| formula | symmetry | functional | remark | result | measured |
|---|---|---|---|---|---|
| InAlGe | No. 194 | PET-OMat-S (machine-learned potential) | doubtful: it relaxed to a cell whose proportions differ from the given one's by over 8% | V/N 23.7 Å^3/atom | - |
| SnGeSiS6 | No. 9 | DFT-r2SCAN | doubtful | reciprocal of the direction-averaged inverse hole effective mass 1.270 mₑ | - |
| ordered Ge0.1Si0.9 | No. 160 | r2SCAN+rVV10 | - | average electron effective mass 0.26 mₑ | - |
| Mg6S4TeSe | No. 143 | DFT-PBE | doubtful | reciprocal of the direction-averaged inverse hole effective mass 0.720 mₑ | - |
| ordered Ga0.8Al0.2N | No. 8 | HSE06@PBE | - | calculated min. direct gap 3.197 eV | Ga0.8Al0.2N (alloy, P63mc): band gap 3.81 eV (film, photoluminescence peak) |
| LaBiAl2O6 | No. 125 | DFT-PBEsol | - | volumetric mass density 7.654 g/cm3; average distance from each atom to its closest neighbor 2.017 angstrom; unit cell dimension a 5.327 angstrom; cell length c 7.612 angstrom | - |
| BaSe2 | Cmcm | DFT-PBE | - | V/N 36.7 Å^3/atom | BaSe2 (C2/c): volume 33.10 Å³/atom (diffraction) |
| Fe4N (tetrairon mononitride) | No. 221 | DFT-PBE | - | N(E) within ~0.2 eV of E_F 0.869 states/eV per atom; degree of spin polarisation around E_F -66.53 %; largest atomic spin magnetic moment 2.944 μ_B | ordered moment 2 μB (perovskite type, for Fe, Fe(f) site) |